Calculated properties

Formula  Symmetry  Case  Method  Remark  Result  expt.
NbOClBr2  C2  -0.8% uniaxial strain along [100]  r2SCAN+D3(BJ)  -  elastic strain energy 0.119 meV/atom; uniaxial stress σ (positive in tension) -0.192 GPa  -
Al$_{2}$InGaAsSb$_{3}$  Amm2, #38  lattice parameters set to Al$_{2}$InGaPSb$_{3}$ values  r2SCAN  without LO-TO splitting  highest-frequency Γ mode without LO–TO splitting 333 cm⁻¹  -
chloromagnesite (MgCl$_{2}$)  -  -  r2SCAN+rVV10  -  mean atomic volume 22 Å^3/atom  volume = 21.88 Å³/atom (diffraction)
IrGe$_{2}$  Fm$\bar{3}$m, #225  -  LDA  -  mean atomic volume 17 Å^3/atom  -
Cu$_{2}$HgTiSSe$_{3}$  Cm, #8  sheared by +3% between the [001] and [010] axes  HSE06  -  calculated energy gap 1.0 eV  -
HfSiC$_{2}$  R3m, #160  -  PBEsol  doubtful: the cell is unstable against strain in DFT  C$_{11}$ 295.5 GPa; C$_{12}$ 98.86 GPa; C$_{13}$ 101.4 GPa; C$_{33}$ 376.6 GPa; C$_{44}$ -12.22 GPa  -
HfSSe  P3m1, #156  biaxially strained by +1% in the (0001) plane  PET-OMAD-S+D3(BJ) (machine-learned potential)  -  elastic strain energy 1.837 meV/atom; mean in-plane stress (negative in compression) 1.366 GPa  -
LaAgCuZn$_{3}$  P$\bar{6}$m2, #187  -  HSE06  doubtful: it includes the strain energy of another functional's geometry  ΔE$_{f}$ -0.3 eV atom⁻¹  -